compound, symmetry, case, experiment, functional, remark, result
ScNbW₄, "F4̄3m, cubic", on the lattice of ScZrW4, -, PBEsol, -, room-temperature resistivity 12 uOhm cm
CsLiMnTe₂, "I4̄m2, tetragonal", -, -, HSE06, not the ground state, highest spin moment of any atom 4.649 Bohr magnetons
Ta₂Zr₃, "Fmmm, orthorhombic", -, -, HSE06, -, calculated E_gap 0.0 eV
FeAlO4, P21/c, -, -, PBEsol, not the ground state, ρ 4.558 g/cm³; average distance from each atom to its closest neighbor 1.823 angstrom; lattice parameter a 5.210 angstrom; cell length b 4.353 angstrom; c lattice constant 5.202 angstrom; interaxial angle β in the conventional cell 114.9 °
Ba₂Co₂Zn, "R3̄m, rhombohedral", -, -, rMS-RPBEl, -, net spin moment 0.5 Bohr magnetons per atom
CsBiS₂, "R3̄m, rhombohedral", -, -, PBEsol, -, volume 30 Å^3/atom
lithium orthotantalate, "C2/m, monoclinic", -, "Li3TaO4 (alloy, Fm-3m): smallest direct gap = 4.95 eV (diffuse reflectance)", rMGGAC, -, calculated min. direct gap 3.493 eV
TiZr4S3Se7, P3m1, -, -, rVV10, doubtful: the gap is so narrow that the bands may be crossed or inverted, calculated E_gap 0.0 eV
BeZnGe₂N₄, "I4̄, tetragonal", at 4.5 GPa, -, HISS+SOC, -, calculated E_gap 4.9 eV
Ti₄CN₂O, "P2/m, monoclinic", -, -, MACE-MPA-0 (machine-learned potential), -, B0 241 GPa
SrAgCuGe₂, "I4̄m2, tetragonal", -, -, HSE06, -, volume 20 Å^3/atom
IrTeS₂, "C2/m, monoclinic", -, -, PET-OMAD-S (machine-learned potential), -, volume 21 Å^3/atom